First-principles data

At the GGA-PBEsol level, Ru2Sb3 in #167 shows a volume of 21.2 Å3/atom. According to HSE06 hybrid DFT, Mo2IrAg2Pt3 in Pmm2 has a volume of 15.3 Å3/atom. At the CHGNet 0.3.0 (machine-learned potential) level, Hf4CoP in #124 (-2.25% strain applied along the [001] axis) shows a volume of 18.1 Å3/atom. At the MACE-MPA-0 (machine-learned potential) level, ordered PbCdS1.75Se0.25 in #156 shows a volume of 31.4 Å3/atom. According to r2SCAN+rVV10, ordered MoPtSe2.5Te1.5 in #156 has a volume of 23.3 Å3/atom. At the GGA-PBEsol level, BeTiIrGa in F-43m shows a volume of 13.1 Å3/atom. According to HSE06 hybrid DFT, BaBF5 in #31 has a volume of 13.9 Å3/atom. According to r2SCAN meta-GGA, La2Fe2O3S2 in #139 (-2.4% strain applied along the [110] axis) has a volume of 16.1 Å3/atom. At the GGA-PBEsol level, NbCoSi in #216 shows a volume of 14.4 Å3/atom. At the r2SCAN meta-GGA level, W2MoCo3 in #25 shows a volume of 13.0 Å3/atom. As measured, UCoGa5 (P4/mmm) has a volume of 17.24 Å³/atom (diffraction). At the r2SCAN+rVV10 level, UCoGa5 in #123 shows a volume of 16.5 Å3/atom. At the DFT-LDA level, GaBr2 in C2/m shows a volume of 28.8 Å3/atom.